Computed values

- Mg10Ni3Pt27 (space group I4/m): DFT (r2SCAN) crystal density 15.82 g/cm3, decomposition energy ΔEd (compound minus competing phases) 30 meV/atom, cohesive energy 5.18 eV per atom, total DOS at the Fermi energy 0.77 per eV per atom
- Zr3Ni6Al2 (space group P-6m2): DFT (r2SCAN) crystal density 7.12 g/cm3, decomposition energy ΔEd (compound minus competing phases) 61 meV/atom, cohesive energy 5.25 eV per atom, total DOS at the Fermi energy 0.75 per eV per atom
- Ag8Cd3InCmSn3Te12S4 (space group Pm): r²SCAN+rVV10 crystal density 6.13 g/cm3, decomposition energy ΔEd (compound minus competing phases) 98 meV/atom, cohesive energy 3.13 eV per atom
- W3Sb2O12 (space group P-3m1): DFT (r2SCAN) mean atomic volume 17.8 Å^3/atom
- Yb2ScTaO6 (space group P-1): DD-RSH-CAM with spin-orbit coupling calculated band gap 2.14 eV
- FePd (space group R-3m): DFT (r2SCAN) crystal density 9.76 g/cm3, cohesive energy 4.44 eV per atom, total DOS at the Fermi energy 0.819 per eV per atom
- In2HfBr6 (331) (space group Fm-3m): DFT (r2SCAN) (remark: perhaps lowered by a distortion) specific surface energy 0.05 J/m2
- Sc2WAl3 (110) (space group Cmcm): DFT (r2SCAN) specific surface energy 1.64 J/m2
- CaNb3O6 (space group Immm): DFT (r2SCAN) crystal density 5.65 g/cm3, decomposition energy ΔEd (compound minus competing phases) 12 meV/atom, cohesive energy 6.72 eV per atom
- Cs12O3Te2 (space group R-3m): r²SCAN+rVV10 heat of formation -1.09 eV per atom
- Ag2ZnGeSe4 (space group I-42m): hybrid DFT (HSE06) mean atomic volume 25.1 Å^3/atom
- Ti6C5Sb (space group P63/mmc): DFT (r2SCAN) elongation of the equilibrium morphology 1, ECS flatness 2.63, surface area fraction of the dominant form on the equilibrium crystal shape 54 %, mean specific surface energy of the Wulff polyhedron 1.52 J/m2, formation energy of a 5-nanometer particle -0.738 eV per atom, particle sphericity from the Wulff construction 0.78
- Mg2Be8C5 (space group I4/mmm): DFT (r2SCAN) mean atomic volume 7.7 Å^3/atom
- Hf6W3Mo2Re6Zn (space group C2): DFT (r2SCAN) magnetic moment 0.00 μB per atom
- CuAl (20-1) (space group P2/m): DFT (r2SCAN) specific surface energy 0.90 J/m2
- HfGe (111) (space group Cmcm), slab: large: DFT (r2SCAN) r2SCAN-calculated hydrogen adsorption energy ΔE_H -0.15 eV
- Si5Se (space group Cmcm): hybrid DFT (HSE06) calculated min. direct gap 0.60 eV, calculated energy gap including spin-orbit interaction 0.59 eV
- K2NaGaAs2 (space group Ibam): HSE06+D3 calculated band gap 1.97 eV
- Li4BiTa2SbO12 (space group Pc): r²SCAN+rVV10 heat of formation -2.31 eV per atom
- K3PtF (space group Pm-3m): DFT (r2SCAN) crystal density 4.21 g/cm3, decomposition energy ΔEd (compound minus competing phases) 91 meV/atom, cohesive energy 3.00 eV per atom
- SrRu2O8 (space group I-4): DFT (r2SCAN) crystal density 3.88 g/cm3, decomposition energy ΔEd (compound minus competing phases) 91 meV/atom, cohesive energy 4.65 eV per atom
- Ba2BiO (100) (space group I4/mcm): DFT (r2SCAN) r2SCAN-calculated energy of nondissociative adsorption of NH3 -0.62 eV
- KCu16Be7Si8Te31Br (space group Cm): HSEsol heat of formation -0.26 eV per atom
- Ba8Ta16PoO23(PO4)16 (space group C2): DFT (r2SCAN) magnetic moment 0.00 μB per atom
- GaSiTe (space group R-3m): r²SCAN+rVV10 crystal density 4.69 g/cm3, decomposition energy ΔEd (compound minus competing phases) 25 meV/atom, cohesive energy 3.70 eV per atom
- monoclinic Ba2BiTaO6 (011): DFT (r2SCAN) (remark: perhaps lowered by a distortion) specific surface energy 0.65 J/m2
- Ga8Al8GeSi3Sb8Te4 (space group P222): r²SCAN+rVV10 G 33 GPa, elastic modulus (E) 84 GPa
- orthorhombic antiperovskite Ba3SiO: hybrid DFT (HSE06) calculated min. direct gap 0.69 eV, calculated energy gap including spin-orbit interaction 0.70 eV, crystal density 4.92 g/cm3, decomposition energy ΔEd (compound minus competing phases) -3 meV/atom; vs lab value: band gap 0.62 eV (orthorhombic inverse perovskite, ceramic, 300 K, diffuse reflectance)
- Mg2RhCu3 (space group P6_3/mmc): DFT (r2SCAN) G 41 GPa, elastic modulus (E) 110 GPa
- Ga2AlGe3As3O18 (space group P321): G0W0@r²SCAN calculated G₀W₀ gap 3.30 eV
- AgTiTe2 (space group P3m1): DFT (r2SCAN) crystal density 6.30 g/cm3, decomposition energy ΔEd (compound minus competing phases) 142 meV/atom, cohesive energy 3.50 eV per atom
- Ba7Nb28O43 (space group P2/m): DFT (r2SCAN) mean atomic volume 13.1 Å^3/atom